* SrRhPdP2 in I-4m2: r²SCAN electronic density of states near the Fermi level (within about 0.2 eV) 0.597 states/eV per atom
* Ga3SiCN3 in Pm, neutral native Si interstitial, 32-atom cell, from the pure elements: LDA (remark: doubtful: it includes the strain energy of another functional's geometry) formation energy 7.72 eV
* NbCuSe2 in P63mc, (11-20) facet, 7.0 Å film: BEEF-vdW (remark: doubtful: it includes the strain energy of another functional's geometry) E_surf 0.86 J/m^2
* half-Heusler HfRhAs in F-43m: r²SCAN longitudinal wave speed c_L in a polycrystal 4.823 km s⁻¹, polycrystalline transverse sound velocity 2.399 km s⁻¹, Debye temperature (elastic) 304.0 K
* TaRuCo in P63/mmc, (10-10) facet, 14.6 Å film: BEEF-vdW magnetic moment per atom 0.06 μ_B/atom
* fluorite PuO2, Cl substituting for O, 1 in 16: TM (remark: doubtful) electronic density of states near the Fermi level (within about 0.4 eV) 0.879 states/eV per atom, spin polarization around the Fermi energy 100 %
* BaAuAgGe2 in I-4m2, (100) facet, 6.9 Å film: PET-MAD-S 1.6 (machine-learned potential) E_surf 0.78 J/m^2
* Si4C3Ge in Amm2, P substituting for Ge, 1 in 4: PET-OMat-S (machine-learned potential) substitution energy E_sub -1.49 eV
* Y2ScAlN4 in C2/m, (010) facet, 8.1 Å film: GGA-PBEsol ionization energy 3.09 eV
* HfZr2MoN4 in P3m1, C substituting for N (next to 3 Hf and 3 Mo), 1 in 16: HSE electronic density of states near the Fermi level (within about 0.4 eV) 0.345 states/eV per atom
* NiFe in P4/nmm, (100) facet, 7.3 Å film: r²SCAN (remark: doubtful: it includes the strain energy of another functional's geometry) E_surf 2.53 J/m^2
* Cd2SnSiP4 in I-4, (100) facet, 11.5 Å film: HSE calculated smallest valence-to-conduction band gap at the same k-point 1.494 eV
* Ni8N in Fm-3m, (111) facet, 12.3 Å film: r²SCAN magnetic moment per atom 0.48 μ_B/atom
* PtAl3 in Cmcm, neutral Al vacancy defect (3-fold site), 32-atom cell: r²SCAN electronic density of states near the Fermi level (within about 0.4 eV) 0.302 states/eV per atom
* KBiSe2 in R3m, (11-20) surface, 6.3 Å film: r²SCAN electron affinity χ 3.25 eV
* Si-I: HSE mean atomic volume 20.1 A^3/atom; vs experiment: volume = 20.02 Å³/atom (300 K, diffraction)
* Sc3Zr3MnSb2 in P-62m: r²SCAN electronic density of states near the Fermi level (within about 0.4 eV) 0.843 states/eV per atom, spin polarization around the Fermi energy 33.82 %, largest local magnetic moment (spin contribution) 3.023 μ_B
* Y2CrCo2Al in C2/m: PET-OMat-S (machine-learned potential) bulk elastic modulus 84 GPa
* NiPSe3 in R-3, 2D sheet, 2 layers: rev-vdW-DF2 (remark: not the ground state) magnetic moment per atom 0.20 μ_B/atom
* GdBi in Fm-3m, (001) facet, 15.7 Å film: GGA-PBEsol average nearest-neighbor distance 3.113 Å, slab thickness between the outermost nuclei 12.84 Å, closest atom–atom distance 3.064 Å
* Ca5LaN4 in C2/m: PET-OMat-S (machine-learned potential) E_f -0.87 eV per atom
* La8Ru3Pt2 in P-1, neutral Ru vacancy defect (7-fold site), 26-atom cell, from the pure elements: rev-vdW-DF2 (remark: doubtful: it includes the strain energy of another functional's geometry) formation energy 0.64 eV
* Ta4MoS10 in R3m, vanadium substituting for Ta (site 4 of 4), 25% V: HSE06+D3(BJ) total spin moment m_s of the cell 2.558 μ_B, largest local magnetic moment (spin contribution) 1.174 μ_B
* Cd4HgSeTe4 in I-4: GGA-PBEsol E_f -0.36 eV per atom